Simulation summary

W2Co3Al (Cmmm), -1.2% biaxial strain in the (001) plane | PET-OMat-S (machine-learned potential) (remark: without LO-TO splitting) | highest zone-center phonon: 431 cm⁻¹
2H-tungsten disulfide (P63/mmc), ε_[11-20] = +1.5%, uniaxial | r2SCAN+D3(BJ) (remark: without LO-TO splitting) | highest zone-center phonon: 441 cm⁻¹; vs lab value: unstrained WS2 (P63/mmc): highest zone-centre phonon = 438.3 cm⁻¹ (powder, 300 K, infrared reflectance)
HfSn2S6 (R-3), at 2 GPa | PET-OMAD-S+D3(BJ) (machine-learned potential) (remark: without LO-TO splitting) | highest zone-center phonon: 341 cm⁻¹
Hf4InPC2 (P-6m2) | r²SCAN (remark: without LO-TO splitting) | highest zone-center phonon: 553 cm⁻¹
LaCu2Al (R-3m) | HSE (remark: without LO-TO splitting) | highest zone-center phonon: 293 cm⁻¹
scheelite-type RbTcO4 (I41/a) | GGA-PBEsol (remark: without LO-TO splitting) | highest zone-center phonon: 923 cm⁻¹
SnHgS2 (P3m1), ε_[11-20] = +1.5%, uniaxial | HSE (remark: without LO-TO splitting) | highest zone-center phonon: 355 cm⁻¹
ordered MoPtSe3.5Te0.5 (P3m1), in the Zr2Pt2Se7Te lattice | r2SCAN+rVV10 (remark: without LO-TO splitting) | highest zone-center phonon: 226 cm⁻¹
columbite titanium dioxide, ε_[010] = +2.4%, uniaxial | r2SCAN+D3(BJ)-ATM (remark: without LO-TO splitting) | highest zone-center phonon: 823 cm⁻¹; vs lab value: unstrained TiO2 (rutile, P42/mnm): highest zone-centre phonon = 826 cm⁻¹ (Raman)
Lu2O2Te (P-3m1) | r²SCAN (remark: without LO-TO splitting) | highest zone-center phonon: 479 cm⁻¹
LiNbO2 (P63/mmc), +2% biaxial strain in the (10-10) plane | PET-OMat-S+D3(BJ) (machine-learned potential) (remark: without LO-TO splitting) | highest zone-center phonon: 680 cm⁻¹
TaRhNi4 (F-43m), (001)-plane biaxial strain: +1.5% | GGA-PBEsol (remark: without LO-TO splitting) | highest zone-center phonon: 427 cm⁻¹
BaMg4Ge2Si (P4/mmm) | HSE12 (remark: without LO-TO splitting) | highest zone-center phonon: 316 cm⁻¹
La2RhPd (P4/mmm) | GGA-PBEsol (remark: without LO-TO splitting) | highest zone-center phonon: 140 cm⁻¹
YCuAu2 (P4/mmm) | GGA-PBEsol (remark: without LO-TO splitting) | highest zone-center phonon: 172 cm⁻¹
wurtzite cadmium sulfide (P63mc), +1.5% shear deformation between [0001] and [1-100] | r²SCAN (remark: without LO-TO splitting) | highest zone-center phonon: 297 cm⁻¹; vs lab value: CdS (F-43m): highest zone-centre phonon = 246 cm⁻¹ (film, 4.1 nm, 100 K, in situ resonant Raman)
27R-silicon carbide, ε_[1-100] = -1.5%, uniaxial | r²SCAN (remark: without LO-TO splitting) | highest zone-center phonon: 970 cm⁻¹; vs lab value: unstrained SiC (3-layer polytype, F-43m): highest zone-centre phonon = 795 cm⁻¹ (Raman)
Fe5Pt (Cmmm) | PET-OMat-S (machine-learned potential) (remark: without LO-TO splitting) | highest zone-center phonon: 278 cm⁻¹
ZrSnPt3Se10 (P3m1), at 1.5 gigapascals | r2SCAN+D3(BJ) (remark: without LO-TO splitting) | highest zone-center phonon: 271 cm⁻¹
TiW (Fd-3m), on the lattice of VW | HSE (remark: without LO-TO splitting) | highest zone-center phonon: 286 cm⁻¹
BaMgB2O5 (C2), (100)-plane biaxial strain: +0.5% | SevenNet-0+D3(BJ) (machine-learned potential) (remark: without LO-TO splitting) | highest zone-center phonon: 1317 cm⁻¹
WPd2Ag (P4/mmm) | GGA-PBEsol (remark: without LO-TO splitting) | highest zone-center phonon: 213 cm⁻¹
ScSnSbTe4 (R3m), ε_[0001] = -1%, uniaxial | r2SCAN+rVV10 (remark: without LO-TO splitting) | highest zone-center phonon: 231 cm⁻¹
Zr2CSi (P63/mmc) | GGA-PBEsol (remark: without LO-TO splitting) | highest zone-center phonon: 566 cm⁻¹